According to DFT (PBEsol), monoclinic AgLiO2 (C2/m) (at 10 GPa) has a volume of 9.6 Å3/atom. According to PET-OMat-S+D3(BJ) (machine-learned potential), baddeleyite-type TiO2 (P21/c) has a volume of 9.7 Å3/atom. Experiment gives it a volume of 8.68 Å³/atom (diffraction). At the DFT (PBEsol) level, rhombohedral Ge2SSe (R-3m) shows a volume of 20.2 Å3/atom. At the PET-OMat-S+D3(BJ) (machine-learned potential) level, Rb2NiF6 (Fm-3m) (+2% biaxial strain in the (001) plane) shows a volume of 17.1 Å3/atom. In experiments on unstrained Rb2NiF6 (Fm-3m), the volume is 16.83 Å³/atom (diffraction). According to PET-OMat-S+D3(BJ) (machine-learned potential), tetragonal Ag2BaGeS4 (I-42m) (+3% biaxial strain in the (001) plane) has a volume of 23.7 Å3/atom. In experiments on unstrained Ag2BaGeS4 (I-42m), the volume is 23.36 Å³/atom (diffraction). At the DFT (r2SCAN) level, CsCl-type cesium auride shows a volume of 39.2 Å3/atom. As measured, it has a volume of 38.71 Å³/atom (diffraction). At the RPBE level, nickel (Ni) shows a volume of 11.4 Å3/atom. Experiment gives it a volume of 10.94 Å³/atom (diffraction). At the DFT (PBE) level, cubic strontium copper tungstate (Sr2CuWO6) (Fm-3m) shows a volume of 12.8 Å3/atom. In the lab, Sr2CuWO6 (I4/m) shows a volume of 12.40 Å³/atom (diffraction). According to PET-MAD-S 1.6 (machine-learned potential), tetragonal Br2ClCsSc (P4/mmm) (+2.25% biaxial strain in the (110) plane) has a volume of 31.2 Å3/atom. At the DFT (PBEsol) level, trigonal As5K3O9 (P31m) shows a volume of 20.0 Å3/atom. At the DFT (PBE) level, β-iron monoboride (Pnma) (+2.4% biaxial strain in the (001) plane) shows a volume of 8.2 Å3/atom. In the lab, unstrained FeB (Pnma) shows a volume of 8.23 Å³/atom (300 K, diffraction). At the rev-vdW-DF2 level, SnZnO2 (Pm) (at 1.5 GPa) shows a volume of 17.2 Å3/atom. According to DFT (PBE), Lu4PdGe8 (Pmm2) (at 2.5 GPa) has a volume of 19.6 Å3/atom. According to PBE+U, triclinic FeK6O8Si2 (P-1) has a volume of 18.1 Å3/atom. At the PET-OMAD-S (machine-learned potential) level, cubic perovskite MoO3Pb (Pm-3m) shows a volume of 12.6 Å3/atom. According to SevenNet-l3i5 (machine-learned potential), cubic Pb2ScTaO6 (Fm-3m) has a volume of 13.8 Å3/atom. According to AM05, trigonal Pt2S3Tl (P-3m1) (+1.5% biaxial strain in the (0001) plane) has a volume of 21.9 Å3/atom. According to DFT (LDA), monoclinic In4N2PSb (Cm) (+2% biaxial strain in the (001) plane) has a volume of 22.0 Å3/atom. At the DFT (PBE) level, orthorhombic AsPTa2 (Imm2) shows a volume of 16.8 Å3/atom. According to DFT (PBEsol), trigonal AsCuILu (P3m1) has a volume of 26.0 Å3/atom. At the MACE-MPA-0 (machine-learned potential) level, monoclinic PbSe2Te2Zn3 (Cm) shows a volume of 29.9 Å3/atom. According to WC, cubic SiSn (F-43m) has a volume of 26.9 Å3/atom. At the PW91 level, hexagonal HfMoN2 (P-6) shows a volume of 11.8 Å3/atom. According to PET-OMat-S (machine-learned potential), tetragonal AlGaN2 (I41/amd) has a volume of 9.1 Å3/atom. According to DFT (PBEsol), cubic CaO3W (Pm-3m) (at 2 GPa) has a volume of 12.1 Å3/atom. At the MACE-MPA-0 (machine-learned potential) level, rhombohedral Al3GaN4 (R-3m) (-0.75% biaxial strain in the (11-20) plane) shows a volume of 8.6 Å3/atom. At the rev-vdW-DF2 level, orthorhombic lanthanum dititanate (La2Ti2O7) (Cmc21) (-0.75% biaxial strain in the (001) plane) shows a volume of 12.7 Å3/atom. Experimentally, unstrained La2Ti2O7 (P21) has a volume of 12.65 Å³/atom (diffraction). According to DFT (PBE), trigonal NiPt (P3m1) (spins ferromagnetic) has a volume of 13.6 Å3/atom. At the MACE-MPA-0 (machine-learned potential) level, orthorhombic vanadium dioxide (VO2) (Pnma) (remark: doubtful: it relaxed to a cell whose proportions differ from the given one's by over 8%) shows a volume of 16.6 Å3/atom. Measurements on VO2 (P21/c) find a volume of 9.84 Å³/atom (diffraction). At the DFT (PBE) level, trigonal Cd3S2Se (P3m1) shows a volume of 27.3 Å3/atom. At the DFT (r2SCAN) level, cubic perovskite strontium ferrate(IV) shows a volume of 11.3 Å3/atom. According to optB86b-vdW, MnP-type zirconium monotelluride (Pnma) has a volume of 24.3 Å3/atom. Experimentally, it has a volume of 24.20 Å³/atom (293 K, diffraction).